revPBE gives FeNbS4 (P-6m2) an electronic DOS in a window of about ±0.2 eV centered on the Fermi energy of 0.631 states/eV per atom, a spin polarisation near the Fermi level of -16.90 % and a maximum site-projected spin moment of 1.776 Bohr magnetons. LDA predicts that TiMoS4 (P-6m2) (remark: doubtful) has an electronic DOS in a window of about ±0.2 eV centered on the Fermi energy of 0.215 states/eV per atom. PBEsol gives tetragonal SrRuO3 (I4/mcm) (under biaxial strain of +1% in the (001) plane) an electronic DOS in a window of about ±0.2 eV centered on the Fermi energy of 0.587 states/eV per atom, a spin polarisation near the Fermi level of -18.46 %, a maximum site-projected spin moment of 0.815 Bohr magnetons, a strain energy of 2.266 meV per atom and a mean in-plane normal stress in the tension-positive convention of 2.851 GPa. When unstrained SrRuO3 (Pnma) is measured, the ordered moment is 1.4 μB (for Ru, neutron powder diffraction). LAK predicts that Li2PbSi (P63/mmc) (pressure: 0.5 GPa) (remark: doubtful) has an electronic DOS in a window of about ±0.2 eV centered on the Fermi energy of 0.354 states/eV per atom.